Computed values

According to SevenNet-l3i5+D3(BJ) (machine-learned potential), Na2Sr2CS [P-6] (remark: without LO-TO splitting) has a top zone-centre optical mode of 383 cm⁻¹.
According to PBE+D3(BJ), Al3As2Sb [I-4m2] (remark: without LO-TO splitting) has a top zone-centre optical mode of 371 cm⁻¹.
According to PBEsol, ScInAl2N4 [P3m1] (-3% biaxial strain parallel to (10-10)) (remark: without LO-TO splitting) has a top zone-centre optical mode of 776 cm⁻¹.
At the MACE-MPA-0 (machine-learned potential) level, SnGe2SiO8 [C2/m] (remark: without LO-TO splitting) shows a top zone-centre optical mode of 792 cm⁻¹.
At the MACE-MPA-0 (machine-learned potential) level, rock-salt TiC [Fm-3m] (remark: without LO-TO splitting) shows a top zone-centre optical mode of 461 cm⁻¹.
According to MACE-MPA-0 (machine-learned potential), a freestanding sheet of MoReS4 (uniaxially strained by +1% along a shortest lattice vector, transverse dimensions unchanged) (remark: without LO-TO splitting) has a top zone-centre optical mode of 436 cm⁻¹.
According to PBE+D3(BJ), t-Se (-4.5% uniaxial deformation along [1-100]) (remark: without LO-TO splitting) has a top zone-centre optical mode of 202 cm⁻¹. Measurements on unstrained Se (trigonal, P3121) find a highest zone-centre phonon of 233 cm⁻¹ (vibrational spectroscopy).
At the PET-OMAD-S (machine-learned potential) level, Sn2Si5 [R3m] (remark: without LO-TO splitting) shows a top zone-centre optical mode of 465 cm⁻¹.